DFT results

Q: What does PET-OMat-S (machine-learned potential) give for L11 NiCu (R-3m) ((0001) plane strained biaxially by -2%)?
A: The volume is 11 Å³ per atom.

Q: What does LDA give for D019 Ti3Sn (P63/mmc)?
A: The volume is 17 Å³ per atom.

As measured, GeSe (Pnma) has a volume of 22.91 Å³/atom (diffraction).
Q: What does rVV10 give for alpha-GeSe?
A: The volume is 25 Å³ per atom.

Q: What does PET-OMAD-S (machine-learned potential) give for ZrSi5N8 (F-43m)?
A: The volume is 9 Å³ per atom.

Q: What does r²SCAN give for CdMg4O5 (I-4m2)?
A: The volume is 13 Å³ per atom.

Q: What does r²SCAN give for InBP2 (P-4m2)?
A: The volume is 18 Å³ per atom.

Task: estimate the PET-OMat-S (machine-learned potential) result for Na3SI (Pm-3m) (starting from the Pm-3m structure).
Answer: volume 30 Å³ per atom

Experimentally, unstrained RuAl (Pm-3m) has a volume of 13.39 Å³/atom (diffraction).
Q: What does r²SCAN give for B2 RuAl ((001) plane strained biaxially by +2.4%)?
A: The volume is 14 Å³ per atom.

Q: What does r2SCAN+rVV10 give for TiTaAl2 intermetallic (P2/m)?
A: The volume is 17 Å³ per atom.

Q: What does PBEsol give for Mn2ReCSn (P4/mmm) ((001) plane strained biaxially by +1%)?
A: The volume is 13 Å³ per atom.

Q: What does PBE+U give for silver manganese chromium fluoride (AgMnCrF6) (P321)?
A: The volume is 14 Å³ per atom.

Q: What does PBEsol give for RhPtCuAl intermetallic (F-43m) (at 9 GPa)?
A: The volume is 13 Å³ per atom.

Task: estimate the r2SCAN+D3(BJ) result for TlInNP (R3m) (at 3 GPa).
Answer: volume 20 Å³ per atom

In the lab, InP (F-43m) shows a volume of 25.27 Å³/atom (diffraction).
Task: estimate the PBEsol result for rock-salt InP (Fm-3m).
Answer: volume 20 Å³ per atom

Q: What does r²SCAN give for cadmium zinc tungsten oxide (CdZnW4O10) (Amm2)?
A: The volume is 14 Å³ per atom.

Task: estimate the r²SCAN result for zinc tin oxide (ZnSnO3) (C2/m) ([010] axis strained uniaxially by +2.4%).
Answer: volume 12 Å³ per atom

Task: estimate the MACE-MPA-0 (machine-learned potential) result for FePtNi6 intermetallic (P4/mmm) ([100] axis strained uniaxially by +1%).
Answer: volume 12 Å³ per atom

Q: What does LDA give for titanium silicide (TiSi) (Fm-3m)?
A: The volume is 16 Å³ per atom.

Task: estimate the PET-OMAD-S (machine-learned potential) result for SiGe11 (P3m1).
Answer: volume 22 Å³ per atom

Experiment gives KCrO2 (R-3m) a volume of 11.97 Å³/atom (diffraction).
Task: estimate the PBEsol result for KCrO2 (C2/m).
Answer: volume 12 Å³ per atom

Q: What does PBEsol give for hafnium titanium niobium silicide (HfTiNb2Si4) (Pm) ((100) plane strained biaxially by +1.5%)?
A: The volume is 16 Å³ per atom.

When TiC (Fm-3m) is measured, the volume is 10.13 Å³/atom (diffraction).
Q: What does PET-OMAD-S (machine-learned potential) give for zinc-blende TiC?
A: The volume is 13 Å³ per atom.

Q: What does r2SCAN+D3(BJ) give for magnesium cadmium tin oxide (MgCd2SnO4) (Amm2) ([010] axis strained uniaxially by +2%)?
A: The volume is 15 Å³ per atom.

Task: estimate the MACE-MPA-0 (machine-learned potential) result for zinc manganese selenide (ZnMn2Se4) (Fd-3m) ((001) plane strained biaxially by +2.4%).
Answer: volume 22 Å³ per atom